First-principles data

Compound  Symmetry  Functional  Volume [Å³ per atom]  measured
Ba2PtBi6  P-3m1  r2SCAN+rVV10  31.9  -
CaNi5Si2  Immm, no. 71  r2SCAN  13.2  -
LiZrCl4  P2/m, no. 10  r2SCAN+rVV10  22.1  -
Ta2RhAl3  P63/mmc  r2SCAN  15.2  -
Ce(IO3)2F2  Pna21  r2SCAN  15.2  volume 14.69 Å³/atom (100 K, diffraction)
WMo4  C2/m, no. 12  r2SCAN  15.7  -
BaPuTi2O6  P4/mmm, no. 123  r2SCAN+U  12.4  -
Co2TaSe3  P21/m, no. 11  r2SCAN+rVV10  19.7  -
NaLi2AsF6  R3, no. 146  r2SCAN  11.6  -
AgPtSe4  Imma, no. 74  r2SCAN+rVV10  23.9  -
La4InBiO  Cmcm, no. 63  r2SCAN+rVV10  29.9  -
SrPdZn  P63/mmc  r2SCAN  23.9  -